First-principles data

Formula & Space group & Case & Theory & Remark & Calculated electronic band gap [eV] & lab value \\
\hline
wurtzite cadmium(II) telluride & P6$_3$mc, hexagonal & - & HSE06 hybrid DFT & - & 1.55 & CdTe (P63mc): band gap = 1.47 eV (film, UV-Vis absorption) \\
triclinic MgHgZn$_2$TeSe$_3$ & P1, triclinic & - & r2SCAN meta-GGA & - & 1.26 & - \\
tetragonal BaCaPb & P4/nmm, tetragonal & - & N12-SX & - & 0.44 & - \\
hexagonal MgPbSSe (11-20) & P-6m2, hexagonal & t$_{film}$ = 6.0 Å & r2SCAN meta-GGA & - & 0.90 & - \\
tetragonal Sc$_2$HfCu & P4/mmm, tetragonal & - & r2SCAN meta-GGA & - & 0.00 & - \\
cubic Hf$_3$ZrN & Pm-3m, cubic & - & r2SCAN meta-GGA & - & 0.00 & - \\
RbSnCl2I & P21/m & (001) surface, 8.2 Å film & HSE12 & doubtful: the cell's symmetry or starting geometry may have kept it from a lower structure & 3.10 & - \\
triclinic K$_3$BiO$_4$ (010) & P-1, triclinic & t$_{film}$ = 12.3 Å & HISS+SOC & - & 3.57 & - \\